Compound; Space group; System; measured; Method; Remark; Result
AlO₄V; #63; electron carriers; -; HSE06 with spin–orbit coupling; -; "Seebeck coefficient α for a doping density of 1e+18/cm³ at 600 K -860 uV/K; Seebeck coefficient α for a doping density of 1e+19/cm³ at 600 K -662 uV/K; Seebeck coefficient α for a doping density of 1e+20/cm³ at 600 K -464 uV/K; Seebeck coefficient α for a doping density of 1e+21/cm³ at 600 K -269 uV/K"
B20 PtAl; P213; holes; -; r²SCAN with spin–orbit coupling; The undoped crystal's own electrons and holes change the coefficient by 10 μV/K or more up to 10²¹ per cm³ at 300 K, up to 10²¹ at 600 K and up to 10²¹ at 900 K, and the second set's often at heavier doping and lower temperature too. Those values hang on the overlap, and on giving electrons and holes the same relaxation time. HSE06 gives these bands no gap; "Seebeck coefficient α for a doping density of 1e+18/cm³ at 900 K 40 uV/K; Seebeck coefficient α for a doping density of 1e+19/cm³ at 900 K 40 uV/K; Seebeck coefficient α for a doping density of 1e+20/cm³ at 900 K 42 uV/K; Seebeck coefficient α for a doping density of 1e+21/cm³ at 900 K 52 uV/K"
IrO₆Sr₃; #14; -; -; DFT-r2SCAN; -; volume per atom 15 Å3/atom
GaI₃O₉; #173; calculated at 600 K; -; DFT-r2SCAN; -; "lattice thermal conductivity along the a axis within a single 100 nm grain 1.0 W m-1 K-1; lattice thermal conductivity along the b axis within a single 100 nm grain 1.0 W m-1 K-1; intragranular κ_lat along the c axis (grain size 100 nm) 0.93 W m-1 K-1"
CuO₂Rb; #63; calculated at 600 K; -; DFT-r2SCAN; -; "median speed of the phonons responsible for heat conduction along the easiest heat-flow direction 4.1 km/s; median τph (heat carriers, highest-κ direction) 0.57 ps"
BaMg3(P2O7)2; P21/c; at 600 K; -; DFT-r2SCAN; -; "phononic part of the thermal conductivity for heat flow along the crystallographic a axis 1.9 W m-1 K-1; b-direction phonon thermal conductivity kph 1.5 W m-1 K-1; lattice thermal conductivity κl in the c direction 2.0 W m-1 K-1"
FeLiO₆Si₂ pyroxene; #14; calculated at 300 K; -; r²SCAN+U; -; "frequency ω at which the normalized cumulative κL of 100 nm grains reaches 50% 102 cm⁻¹; frequency ω at which the normalized cumulative κL of 100 nm grains reaches 90% 345 cm⁻¹"
HLi₃O₄Te; #11; hole carriers; -; r²SCAN with spin–orbit coupling; -; "Seebeck coefficient α for a doping density of 1e+18/cm³ at 300 K 652 uV/K; Seebeck coefficient α for a doping density of 1e+19/cm³ at 300 K 454 uV/K; Seebeck coefficient α for a doping density of 1e+20/cm³ at 300 K 261 uV/K; Seebeck coefficient α for a doping density of 1e+21/cm³ at 300 K 100 uV/K"
N₅Ta₄; #87; -; -; DFT-r2SCAN; -; "pressure dependence ∂νi/∂P of the highest-frequency vibration 3.9 cm-1/GPa; Grueneisen coefficient of the highest-lying vibrational mode 1.73; minimum mode Grüneisen parameter γ_min (ω ≥ 50 cm-1) -0.05; bulk modulus 311 GPa"
AsGe; #160; -; AsGe (C2/m): highest zone-centre phonon = 308 cm⁻¹ (single crystal, polarized Raman); r²SCAN+rVV10; without LO-TO splitting; highest phonon wavenumber at q = 0 (without LO–TO splitting) 316 cm⁻¹
hafnon (HfO₄Si); -; 4f7/2 core orbital of hafnium; -; DFT-HSE06; -; electron binding energy with the valence band edge Ev taken as zero 13.82 eV
N₂OSrW; #1; -; -; HSE06 with spin–orbit coupling; -; intrinsic Seebeck coefficient at 900 K -236 uV/K
MgTi2O4; I41/a; -; -; r²SCAN+U; -; "pressure dependence ∂νi/∂P of the highest-frequency vibration 4.6 cm-1/GPa; Grueneisen coefficient of the highest-lying vibrational mode 1.18; minimum mode Grüneisen parameter γ_min (ω ≥ 50 cm-1) -0.86; bulk modulus 162 GPa"
BaAgBiSe3; P21/m; at 300 K; -; r²SCAN+rVV10; -; "wavenumber below which vibrational modes carry 50% of the heat current 23 cm⁻¹; wavenumber below which vibrational modes carry 90% of the heat current 73 cm⁻¹"
beta-BW; -; 1s core orbital of boron, reference: ZrB2, in space group 191; -; DFT-r2SCAN; -; "BE relative to EF 188.93 eV; XPS chemical shift 1.03 eV; initial-state shift 1.14 eV; screening contribution to the core-level shift -0.11 eV"
CsLuSe2; R-3m; -; -; r²SCAN+rVV10; -; "r.m.s. amplitude of thermal vibration of Cs along the c-axis at T = 298 K 0.117 angstrom; r.m.s. amplitude of thermal vibration of Cs transverse to the c-axis at T = 298 K 0.136 angstrom; r.m.s. amplitude of thermal vibration of Lu along the c-axis at T = 298 K 0.095 angstrom; r.m.s. amplitude of thermal vibration of Lu transverse to the c-axis at T = 298 K 0.089 angstrom; r.m.s. amplitude of thermal vibration of Se along the c-axis at T = 298 K 0.093 angstrom; r.m.s. amplitude of thermal vibration of Se transverse to the c-axis at T = 298 K 0.094 angstrom"